Task: estimate the r2SCAN+rVV10 result for HgS [#15].
Answer: volume per atom 23.9 Å³ per atom
In the lab, HgS (F-43m) shows a volume of 25.05 Å³/atom (diffraction).

Task: estimate the r²SCAN result for MoHfC2 [#166].
Answer: volume per atom 11.3 Å³ per atom

Q: What does r2SCAN+U give for V2TiO6 [#136]?
A: The volume per atom is 10.0 Å³ per atom.

Task: estimate the r2SCAN+rVV10 result for LiSrSb [Pnma].
Answer: volume per atom 27.1 Å³ per atom
When it is measured, the volume is 27.29 Å³/atom (diffraction).

Q: What does optB86b-vdW give for Tl2S [#194]?
A: The volume per atom is 30.6 Å³ per atom.
In experiments on Tl2S (R3), the volume is 28.71 Å³/atom (diffraction).

Task: estimate the r²SCAN result for Rh5Ga3O12 [#146].
Answer: volume per atom 10.3 Å³ per atom

Q: What does r2SCAN+rVV10 give for MgGeTe2 [R-3m]?
A: The volume per atom is 26.5 Å³ per atom.

Task: estimate the r²SCAN result for CuTi2B3 [#63].
Answer: volume per atom 9.6 Å³ per atom

Task: estimate the r2SCAN+rVV10 result for Sn3Ga8Te17 [#6].
Answer: volume per atom 32.2 Å³ per atom

Q: What does HSE06+D3 give for AgMg2AlS4 [Pmn21]?
A: The volume per atom is 21.3 Å³ per atom.

Task: estimate the r²SCAN result for Nb2Ta4C5 [#12].
Answer: volume per atom 12.0 Å³ per atom

Q: What does r²SCAN give for CuZr [#129]?
A: The volume per atom is 17.3 Å³ per atom.

Q: What does r²SCAN give for YRhB2O6 [#148]?
A: The volume per atom is 10.4 Å³ per atom.

Task: estimate the r²SCAN result for rock-salt HfN.
Answer: volume per atom 11.6 Å³ per atom
In the lab, HfN (Fm-3m) shows a volume of 11.53 Å³/atom (diffraction).

Task: estimate the r2SCAN+rVV10 result for C22H3 [#2] (no spin).
Answer: volume per atom 8.2 Å³ per atom

Task: estimate the r2SCAN+rVV10 result for In7Pd9Se4 [#166].
Answer: volume per atom 19.4 Å³ per atom